Simulation summary

Calculations on Ba₄OS₃ [Pm3̄m] with LDA yield a formation enthalpy of -2.22 eV per atom. In experiments on FK (Fm-3m), the formation enthalpy is -136.46 kcal/mol (298 K). Calculations on FK [Fm3̄m] with PBE+D3(BJ) yield a formation enthalpy of -2.82 eV per atom. Measurements on CdSe (P63mc) find a formation enthalpy of -144.8 kJ/mol. With PBEsol, we obtain for wurtzite CdSe [P6₃mc] a formation enthalpy of -0.56 eV per atom. As measured, BP (F-43m) has a formation enthalpy of -115 kJ/mol (give or take 0.024, from β-rhombohedral boron and white phosphorus, at 298 K, by fluorine combustion calorimetry). Calculations on zinc-blende BP [F-43m] with PBE+D3(BJ) yield a formation enthalpy of -0.51 eV per atom. Calculations on CaO₃Zn₂ [I4/mmm] with PBE (remark: doubtful: it includes the strain energy of another functional's geometry) yield a formation enthalpy of -1.80 eV per atom. Calculations on C₂SiW [P3m1] with r2SCAN yield a formation enthalpy of 0.24 eV per atom. Calculations on N₂Sr₂Zn [I4/mmm] with PET-MAD-S 1.6 (machine-learned potential) yield a formation enthalpy of -0.76 eV per atom. With optB88-vdW, we obtain for GaN₂Y [P4̄m2] a formation enthalpy of -1.01 eV per atom.